Computed values

## PtRhCo8 (P4/m), +3% biaxial strain in the (001) plane, other dimensions held
r²SCAN results
remark: doubtful
E_strained − E_unstrained: 23.92 meV per atom

## FePt3 (I4/mmm), -1.5% biaxial strain in the (001) plane
LDA results
element-resolved orbital moment for the most magnetic element: 0.089 μB
E_strained − E_unstrained: 7.066 meV per atom
mean in-plane normal stress in the tension-positive convention: -5.415 GPa

## La2C2P4ClF (Pm)
r²SCAN results
volume: 22.0 Å3/atom

## CsPbSb (P63mc)
MACE-MPA-0 (machine-learned potential) results
remark: without LO-TO splitting
highest Γ-point phonon frequency: 118 cm^-1

## PtCoO2 (R-3m)
HSE06 results
theoretical band-gap energy: 0.00 eV
experimental value: band gap = 0 eV (delafossite 3R, metallic, no gap)

## NaAu3ZrSe2S2 (Cmm2)
AM05 results
strong-absorption onset (α = 10 μm⁻¹): 1.864 eV
reflectance (589 nm): 31.81 %
RI at 589 nm: 3.397
extinction coefficient at 589 nm: 0.769
RI at 193 nm: 2.328
extinction coefficient at 193 nm: 1.350

## K2SrCd2Te4 (C2/m), -2.4% biaxial strain in the (010) plane
r²SCAN results
volume: 35.5 Å3/atom

## Au7Ag2 (P-31m)
r²SCAN results
volume: 17.5 Å3/atom

## La3MnAlS7 (P63), spins alternating (0001) planes
LDA+U results
magnetic moment per atom: 0.00 μ_B/atom

## SbAs3Te6 (P21/m), +3.6% biaxial strain in the (001) plane, other dimensions held
HSE06 results
average nearest-neighbor distance ⟨d_NN⟩: 2.716 Å
distance from tellurium to the closest atom in its first coordination shell: 2.590 Å
longest Te bond length in the first coordination shell: 3.649 Å

## InAl7As7P (Cm), at 8 GPa
r²SCAN results
volume: 21.2 Å3/atom

## Al7P2As2Sb3 (R3m)
MACE-MPA-0 (machine-learned potential) results
K_0: 69 GPa

## TaNbFe (Fmmm)
PBEsol results
remark: without LO-TO splitting
highest Γ-point phonon frequency: 301 cm^-1

## ordered Cd0.2Hg0.4Zn0.4Se (R3m)
HSE06 results
theoretical band-gap energy: 0.67 eV

## WCo4Au4 (Cm)
PBEsol results
volume: 14.0 Å3/atom

## LuScTa2N4O2 (Fmm2)
MACE-MPA-0+D3(BJ) (machine-learned potential) results
heat of formation: -1.91 eV per atom

## calcite-type FeBO3, +1% uniaxial strain along [0001]
r²SCAN results
average transverse strain: -0.205 %

## MnFeCo2Ni (Fmm2), +1.2% biaxial strain in the (001) plane
SevenNet-0 (machine-learned potential) results
remark: doubtful: it relaxed to a cell whose proportions differ from the given one's by over 8%
E_strained − E_unstrained: 5.278 meV per atom
mean in-plane normal stress in the tension-positive convention: 5.951 GPa

## PrLuSe3 (Cmcm)
HSE06 results
maximum atom-resolved spin moment: 1.915 μB

## GeI3 (R-3), -1.5% biaxial strain in the (10-10) plane
PBEsol+D3 results
E_strained − E_unstrained: 1.506 meV per atom
mean in-plane normal stress in the tension-positive convention: -0.440 GPa

## NaBiCl6 (R-3m)
HSEsol results
theoretical band-gap energy: 1.68 eV

## Sr2GaSiP (P21/m)
PBEsol results
heat of formation: -0.65 eV per atom

## Ta2Nb2MoP5 (P-6m2), -2.25% uniaxial strain along [11-20]
PBEsol results
average DOS within approximately ±0.4 eV of the Fermi level: 0.295 states/eV per atom
E_strained − E_unstrained: 6.406 meV per atom
longitudinal stress in uniaxial tension (+) or compression (−): -5.843 GPa

## corundum-type In2O3 (R-3c), +2.25% shear strain between [1-100] and [11-20]
HSE06 results
remark: doubtful
hole conductivity effective mass (directional harmonic mean): 1.485 m_0